## Li4TeSeO6 (No. 1), 2 + 2 superlattice
HSE06@PBE results
calculated bandgap: 4.42 eV

## Hg2NaSr (No. 225)
PBE results
enthalpy of formation: -0.38 eV atom⁻¹

## LiCdB2 (P-3m1), 4 + 4 superlattice
PBEsol results
remark: doubtful
lattice parameter along the a axis: 4.168 Å
average distance between Li and its 3 nearest neighbours: 2.426 Å

## InAlGa2N2As2 (No. 156), 1 + 1 superlattice
PET-OMat-S (machine-learned potential) results
enthalpy of formation: -0.04 eV atom⁻¹

## Au (No. 225)
r2SCAN+rVV10 results
remark: doubtful
DOS within ~0.4 eV of EF: 0.269 states/eV per atom

## 2H-CuInO2 (P63/mmc)
PBE results
enthalpy of formation: -1.14 eV atom⁻¹

## Zn2HgCdSe2Te2 (No. 25), 1 + 1 superlattice
RPBE results
me*: 0.05 mₑ

## InGaSbBi (No. 160), 2 + 2 superlattice
PET-MAD-S 1.6 (machine-learned potential) results
volume: 33.6 Å³ per atom

## Ga2SeS, freestanding sheet, two layers, parallel, S over Se
r2SCAN+D3(BJ) results
remark: doubtful
ionization potential: 5.84 eV

## In2AlGaSb2As2 (Pm), 1 + 1 superlattice
PBEsol results
enthalpy of formation: -0.17 eV atom⁻¹

## In4P2SbAs (No. 25), 1 + 1 superlattice
PBEsol results
volume: 28.3 Å³ per atom

## wurtzite ZnTe (No. 186)
MACE-MPA-0 (machine-learned potential) results
volume: 29.9 Å³ per atom
experimental value: volume = 27.59 Å³/atom (diffraction)